At the BLYP level, sodium hexafluorozirconate (P-62m) shows an atomic volume of 12.1 Å³ per atom. As measured, Na2ZrF6 (P21/c) has a volume of 13.34 Å³/atom (diffraction).

According to r²SCAN, PbLaLiSeTe2 (Cmcm) has an atomic volume of 30.4 Å³ per atom.

According to MACE-MPA-0 (machine-learned potential), Sb3Al2P3As2 (Imm2) has an atomic volume of 26.8 Å³ per atom.

At the rev-vdW-DF2 level, ZrAuGa (P-6m2) shows an atomic volume of 18.4 Å³ per atom.